* Na2CaGeCl6 [R3]: PET-OMAD-S (machine-learned potential) volume 25.4 Å³ per atom
* GaAu2Sb [R-3m]: DFT (r2SCAN) volume 20.8 Å³ per atom
* MgAu2Sn [Fm-3m]: WC volume 19.2 Å³ per atom
* Mg2Cu3As [R-3m]: MACE-MPA-0 (machine-learned potential) volume 15.5 Å³ per atom
* CaIn2O4 [P21/m]: DFT-PBEsol volume 14.1 Å³ per atom
* SnS [Cmc21]: r2SCAN+rVV10 volume 24.7 Å³ per atom [expt.: SnS (Pnma): volume = 24.54 Å³/atom (diffraction)]
* ZrTi2NbN4 [R3m]: PET-OMAD-S (machine-learned potential) volume 10.2 Å³ per atom
* wurtzite BeO [P63mc]: CHGNet 0.3.0 (machine-learned potential) volume 7.0 Å³ per atom [expt.: volume = 6.90 Å³/atom (diffraction)]
* Tl2Ga2AlSb5 [R3m]: r2SCAN+SOC volume 32.1 Å³ per atom
* Ti5Ta [P-62m]: DFT (r2SCAN) volume 17.5 Å³ per atom
* In3AlN4 [R3m]: DFT-PBEsol volume 14.2 Å³ per atom
* MgN6 [Fddd]: DFT-PBEsol (remark: doubtful: two programs disagree under PBEsol) volume 18.3 Å³ per atom